Compound; Space group; Case; Functional; Remark; Result; observed
Cd2Mn3O8; C2/m; -3% (010) biaxial strain; LDA; doubtful; strain energy Es 19.54 meV per atom; -
ordered Ga0.25Al0.75As0.25Sb0.75; Cm; -1% (100) biaxial strain; HSE06@PBE; -; calculated band-gap energy 1.1 eV; -
Sn3PbS2Se2; -; two-dimensional structure, biaxial strain ε∥ = +4.5%; PBE; -; calculated smallest valence-to-conduction band gap at the same k-point 1.498 eV; -
ordered Ga0.6Al0.4As0.4Sb0.6; Imm2; -; PBEsol; -; calculated band-gap energy 0.3 eV; -
NiAlCo; P3m1; -; SevenNet-0 (machine-learned potential); -; "Hill-averaged shear modulus GH 57.73 GPa; isotropic Young's modulus in the Voigt–Reuss–Hill (VRH) scheme 154.8 GPa; C11 265.8 GPa; C12 136.7 GPa; C13 97.68 GPa; C33 262.2 GPa"; -
rock salt LaS; Fm-3m; -; PBEsol; -; "average DOS within approximately ±0.2 eV of the Fermi level 0.541 states/eV per atom; avg. Fermi velocity vF 7.314 10⁵ m/s"; -
Pb2ZrSnO6; P4/mmm; at a pressure of 16 GPa; r2SCAN; -; calculated band-gap energy 3.0 eV; -
Fe3InO6; R3; -; PBE; -; ΔHf -1.3 eV per atom; -
B2 CoAl; Pm-3m; on the lattice of CoFe; r2SCAN; without LO-TO splitting; highest phonon wavenumber at q = 0 (without LO–TO splitting) 340 cm-1; -
ordered W0.5Mo0.5S2; -; two-dimensional structure, -1% uniaxial strain along the shortest lattice vector; WC; -; calculated smallest valence-to-conduction band gap at the same k-point 1.840 eV; -
Ge3P4; P6_3/m; -; r2SCAN; -; lowest ω_opt(Γ) (< 0 if imaginary) -188.7 cm-1; -
W2C; P-31m; +2.4% biaxial strain in the (10-10) plane, other dimensions held; r2SCAN; -; "average DOS within approximately ±0.2 eV of the Fermi level 0.587 states/eV per atom; strain energy Es 34.59 meV per atom; mean in-plane stress (negative in compression) 17.53 GPa"; -
zinc blende SiC; -; -; PBE+D3(BJ); -; mean atomic volume 10 Å3/atom; volume = 10.35 Å³/atom (diffraction)
rutile VO2; P4_2/mnm; -; optB88-vdW+U; -; net magnetic moment μ 0.3 Bohr magnetons per atom; -
CdGeP2 chalcopyrite; -; uniaxial [100] strain of +0.75%; r2SCAN; -; mean atomic volume 23 Å3/atom; unstrained CdGeP2 (I-42d): volume = 22.15 Å³/atom (diffraction)
ZnGeN2; R3m; at a pressure of 5 GPa; PET-OMat-S (machine-learned potential); -; mean atomic volume 12 Å3/atom; ZnGeN2 (Pna21) at ambient pressure: volume = 11.40 Å³/atom (diffraction)